[vdW-DF-cx] PbSbO₂I (C2/m, monoclinic): crystal density = 7.59 g cm⁻³, energy above the convex hull of competing phases = 11 meV atom⁻¹
[r2SCAN+rVV10] LiIn₂AsSe₂ (I4̄m2, tetragonal): mean atomic volume = 27 A^3/atom
[DD-RSH-CAM with spin-orbit coupling] MgZn₂S₃ (Imm2, orthorhombic): calculated VBM–CBM gap = 4.5 eV
[r2SCAN+rVV10] V₆SeS₁₁ (P31m, trigonal) (remark: the magnetic order is undecided): maximum magnetic moment on an individual atom = 1.05 Bohr magnetons, μ_0M_s = 0.22 T, FM stabilisation energy against the most favourable competing order = 2 meV per magnetic atom
[r2SCAN meta-GGA] BeW₃N₆ (Pm, monoclinic): rigidity modulus = 211 GPa, Young's modulus of elasticity = 522 GPa
[r2SCAN+rVV10] ilmenite-type lithium metaarsenate (R3̄, rhombohedral): bulk modulus B_0 = 112 GPa
[r2SCAN meta-GGA] BeSi2N2Br4 (P21): mean atomic volume = 22 A^3/atom
[r2SCAN+rVV10] LaBiOTe₂ (R3̄m, rhombohedral): crystal density = 7.17 g cm⁻³, energy above the convex hull of competing phases = 88 meV atom⁻¹, cohesive energy per atom = 4.64 eV per atom
[r2SCAN meta-GGA] NaLiNiP₂ (Cmcm, orthorhombic): mean atomic volume = 17 A^3/atom
[r2SCAN+rVV10] Eu₄BiSbO (I4mm, tetragonal): formation energy per atom = -1.8 eV per atom
[HSE06 hybrid DFT] SrSnP₂Se₆ (Pc, monoclinic): calculated minimum direct band gap = 2.43 eV
[r2SCAN meta-GGA] LiCdF3 (R3c): mean atomic volume = 12 A^3/atom
[r2SCAN meta-GGA] Li₂O₂ (lithium peroxide) (P6̄m2, hexagonal): mean atomic volume = 8 A^3/atom; vs experiment: Li2O2 (P63/mmc): volume = 8.47 Å³/atom (diffraction)
[DFT (PBE)] YNi₃Al₂ (P6/mmm, hexagonal): bulk modulus B_0 = 125 GPa
[HSE06 hybrid DFT] SrZnSbH (P6₃mc, hexagonal): formation energy per atom = -0.7 eV per atom
[r2SCAN meta-GGA] Cs₃Sc₄S₈ (R3̄m, rhombohedral): formation energy per atom = -1.9 eV per atom